Formula	Space group	System	expt.	Theory	Result
Cd₂ZnSSe₂	I4̄m2, No. 119	-	-	SevenNet-l3i5 (machine-learned potential)	modulus of rigidity (Hill average) 16.61 GPa; aggregate Young's modulus Y (VRH) 44.92 GPa; elastic stiffness c11 77.10 GPa; elastic stiffness c12 28.95 GPa; elastic stiffness c13 44.39 GPa; elastic stiffness c33 66.76 GPa
Sc₃Al₂InN₆	P1̄, No. 2	P-1 order with 43% unlike pairs	-	PET-OMAD-S (machine-learned potential)	modulus of rigidity (Hill average) 135.2 GPa; aggregate Young's modulus Y (VRH) 330.4 GPa; highest zone-center phonon frequency of the computed cell 678.1 cm^-1; ΔE vs. Cm order -5.154 meV/atom; ν (Hill average) 0.222; polycrystalline longitudinal sound velocity 8.602 km s⁻¹
Ag₇Mg	P6̄m2, No. 187	-	-	PET-OMat-S (machine-learned potential)	modulus of rigidity (Hill average) 24.91 GPa; aggregate Young's modulus Y (VRH) 68.00 GPa; elastic stiffness c11 116.5 GPa; elastic stiffness c12 70.57 GPa; elastic stiffness c13 60.94 GPa; elastic stiffness c33 138.2 GPa
W₄Mo₂Ir₃Ag₃	Pm, No. 6	-	-	PET-OMAD-S (machine-learned potential)	modulus of rigidity (Hill average) 107.6 GPa; aggregate Young's modulus Y (VRH) 284.7 GPa; ν (Hill average) 0.323; polycrystalline longitudinal sound velocity 4.963 km s⁻¹; vt (polycrystal) 2.538 km s⁻¹; θD^el 342.2 K
Th₅Sn₃	P6₃/mcm, No. 193	-	-	SevenNet-l3i5 (machine-learned potential)	modulus of rigidity (Hill average) 17.86 GPa; aggregate Young's modulus Y (VRH) 49.12 GPa; elastic stiffness c11 100.6 GPa; elastic stiffness c12 62.83 GPa; elastic stiffness c13 43.63 GPa; elastic stiffness c33 94.46 GPa
Sc5Al2N7	C2/m	-	-	SevenNet-l3i5 (machine-learned potential)	modulus of rigidity (Hill average) 135.2 GPa; aggregate Young's modulus Y (VRH) 331.9 GPa
Y4PN3	Pm-3m	-	-	SevenNet-l3i5 (machine-learned potential)	modulus of rigidity (Hill average) 78.26 GPa; aggregate Young's modulus Y (VRH) 190.7 GPa; elastic stiffness c11 218.5 GPa; elastic stiffness c12 60.21 GPa; elastic stiffness c44 77.66 GPa
Mo₂Ag₂Cu	I4mm, No. 107	-	-	SevenNet-l3i5 (machine-learned potential)	modulus of rigidity (Hill average) 38.46 GPa; aggregate Young's modulus Y (VRH) 107.5 GPa; elastic stiffness c11 237.7 GPa; elastic stiffness c12 152.4 GPa; elastic stiffness c13 145.5 GPa; elastic stiffness c33 217.2 GPa
cubic AlF₃	-	-	-	PBE	modulus of rigidity (Hill average) 75.84 GPa; aggregate Young's modulus Y (VRH) 189.1 GPa; elastic stiffness c11 294.8 GPa; elastic stiffness c12 38.97 GPa; elastic stiffness c44 52.70 GPa
Ni₃Pd	C2/m, No. 12	-	-	MACE-MPA-0 (machine-learned potential)	modulus of rigidity (Hill average) 81.29 GPa; aggregate Young's modulus Y (VRH) 213.8 GPa; ν (Hill average) 0.315; polycrystalline longitudinal sound velocity 5.576 km s⁻¹; vt (polycrystal) 2.899 km s⁻¹; θD^el 420.4 K
half-Heusler LiZnAs	F4̄3m, No. 216	-	-	PBEsol	modulus of rigidity (Hill average) 43.92 GPa; aggregate Young's modulus Y (VRH) 107.0 GPa; elastic stiffness c11 113.0 GPa; elastic stiffness c12 38.57 GPa; elastic stiffness c44 49.05 GPa
Cd2HgSeTe2	I-4m2	-	-	MACE-MPA-0 (machine-learned potential)	modulus of rigidity (Hill average) 13.00 GPa; aggregate Young's modulus Y (VRH) 34.70 GPa; elastic stiffness c11 57.06 GPa; elastic stiffness c12 18.74 GPa; elastic stiffness c13 29.81 GPa; elastic stiffness c33 44.28 GPa
RbLaMn₄As₄	C2/m, No. 12	-	-	MACE-MPA-0 (machine-learned potential)	modulus of rigidity (Hill average) 34.73 GPa; aggregate Young's modulus Y (VRH) 88.11 GPa
Li₃Sb	Fm3̄m, No. 225	-	-	PET-OMAD-S (machine-learned potential)	modulus of rigidity (Hill average) 22.62 GPa; aggregate Young's modulus Y (VRH) 55.14 GPa; elastic stiffness c11 43.27 GPa; elastic stiffness c12 27.42 GPa; elastic stiffness c44 44.10 GPa
alpha-GeTe	R3m	-	shear modulus = 23.4 GPa (ultrasonic pulse-echo time of flight), Young's modulus = 50.9 GPa (resonant ultrasound spectroscopy at room temperature)	PBEsol	modulus of rigidity (Hill average) 33.41 GPa; aggregate Young's modulus Y (VRH) 80.18 GPa; elastic stiffness c11 106.6 GPa; elastic stiffness c12 18.86 GPa; elastic stiffness c13 26.35 GPa
InGa3As4	P-43m	-	-	MACE-MPA-0 (machine-learned potential)	modulus of rigidity (Hill average) 25.34 GPa; aggregate Young's modulus Y (VRH) 66.13 GPa; elastic stiffness c11 73.79 GPa; elastic stiffness c12 47.82 GPa; elastic stiffness c44 39.56 GPa; ν (Hill average) 0.305